At the r²SCAN level, orthorhombic Na₂GeO₃ (Cmc2₁, No. 36) (+3% biaxial strain in the (001) plane) shows a lattice constant a of 11.18 Å, a lattice constant b of 6.394 Å, a lattice constant c of 4.775 Å, a density of 3.242 g/cm³, a mean distance to the nearest neighbour of 1.958 Å and a shortest distance from Ge to its first shell of neighbours of 1.736 Å. Experiment gives Na2GeO3 (Cmc21) a = 10.845, b = 6.224, c = 4.918 Å (diffraction, on the paper's own axes). Experiment gives unstrained Na2GeO3 (orthorhombic, Cmc21) a density of 3.31 g/cm³. At the r²SCAN level, tetragonal KSrZrNbO₆ (P4/nmm, No. 129) shows a density of 4.966 g/cm³, a mean distance to the nearest neighbour of 2.174 Å, a lattice constant a of 5.773 Å and a lattice constant c of 8.164 Å.